With DFT-PBEsol, we obtain for MoB2 (space group P6_3/mmc, hexagonal) a V/N of 9 Å3/atom. Measurements on MoB2 (P6/mmm) find a volume of 8.27 Å³/atom (diffraction).
Calculations on AlP (space group P42/mnm) (-3% uniaxial strain along [001]) with DFT-r2SCAN yield a V/N of 21 Å3/atom.
Calculations on RbKScF5 (space group Pmmm, orthorhombic) with PET-MAD-S 1.6 (machine-learned potential) yield a V/N of 19 Å3/atom.
Calculations on Hf3TaCN3 (space group Pmmm) with DFT (LDA) yield a V/N of 11 Å3/atom.
Calculations on Sr2LaHfO6 (space group C2/m, monoclinic) with DFT-r2SCAN yield a V/N of 16 Å3/atom.
Calculations on Zr2GaP (space group R-3m, rhombohedral) with DFT-PBEsol yield a V/N of 19 Å3/atom.
With SevenNet-0+D3(BJ) (machine-learned potential), we obtain for Ti2N2O (space group I4/mmm, tetragonal) a V/N of 14 Å3/atom.
Calculations on Zr6AlN (space group R-3, rhombohedral) with DFT (LDA) yield a V/N of 19 Å3/atom.
With PET-OMAD-S (machine-learned potential), we obtain for ordered Al1.5Ga0.5O3 (space group Cm, monoclinic) a V/N of 10 Å3/atom.
Calculations on SrMgAg (space group P4/nmm, tetragonal) with PET-OMAD-S (machine-learned potential) yield a V/N of 27 Å3/atom.
Calculations on LaMn2AlGaSi (space group P4mm, tetragonal) with DFT-r2SCAN (remark: doubtful: it relaxed to a cell whose proportions differ from the given one's by over 8%) yield a V/N of 19 Å3/atom.
Calculations on B4PAsSb2 (space group Pmm2, orthorhombic) (at 3 GPa) with r2SCAN+D4 yield a V/N of 15 Å3/atom.
Calculations on CaZnSi2 (space group R-3m, rhombohedral) with r2SCAN-L yield a V/N of 20 Å3/atom.
With DFT (LDA), we obtain for Cd3Ga3Sb3SeS2 (space group Cm) a V/N of 27 Å3/atom.
With r2SCAN+rVV10, we obtain for Ag2CoSnS4 (space group I-42m, tetragonal) (remark: not the ground state) a V/N of 22 Å3/atom.
With DFT-HSE06, we obtain for BaIr2Cd (space group R-3m, rhombohedral) a V/N of 26 Å3/atom.
Calculations on gamma-H4NBr (space group P4/nmm, tetragonal) with HSE06+D3 yield a V/N of 11 Å3/atom. In experiments on it, the volume is 11.70 Å³/atom (diffraction).
Calculations on PbO (space group Pnma, orthorhombic) with DFT (LDA) yield a V/N of 18 Å3/atom. In experiments on PbO (P4/nmm), the volume is 19.65 Å³/atom (30 K, diffraction).
Calculations on AlB2-type CrB2 with DFT-PBEsol yield a V/N of 7 Å3/atom. Measurements on it find a volume of 7.82 Å³/atom (diffraction).
With MS0, we obtain for Cd2TaAlB8 (space group P6/mmm) a V/N of 10 Å3/atom.
Calculations on MgNb2Ru3 (space group P4/mmm, tetragonal) with DFT-HSE06 yield a V/N of 15 Å3/atom.
Calculations on SnSi2Ge3 (space group Cm, monoclinic) (-1% biaxial strain in the (001) plane) with PET-OMAD-S (machine-learned potential) yield a V/N of 23 Å3/atom.
Calculations on CsCl-type CoHf with PET-OMat-S (machine-learned potential) yield a V/N of 16 Å3/atom. In experiments on CoHf (Pm-3m), the volume is 15.84 Å³/atom (diffraction).
With rVV10, we obtain for ordered PtS0.5Se1.5 (space group P-3m1, trigonal) a V/N of 21 Å3/atom.
With HSE12s, we obtain for Ta2W2Mo (space group I4mm, tetragonal) a V/N of 16 Å3/atom.
Calculations on Mo3Ag (space group Immm, orthorhombic) with DFT (LDA) yield a V/N of 15 Å3/atom.
Calculations on In3GaN4 (space group I-42m) (+3% biaxial strain in the (001) plane) with PET-MAD-S 1.6 (machine-learned potential) yield a V/N of 15 Å3/atom.
Calculations on Fe2AlGe (space group Fm-3m, cubic) with mBEEF yield a V/N of 11 Å3/atom.
With DFT-HSE06, we obtain for ScHf5 (space group P-62m, hexagonal) a V/N of 23 Å3/atom.
With optB88-vdW, we obtain for Sc2HfZn6 (space group P6/mmm, hexagonal) a V/N of 17 Å3/atom.
Calculations on Ta3NbW2C3 (space group P3m1, trigonal) with optB86b-vdW yield a V/N of 13 Å3/atom.
Calculations on LaAg2GeSi (space group I4mm, tetragonal) (+1.2% biaxial strain in the (001) plane) with DFT-PBEsol yield a V/N of 20 Å3/atom.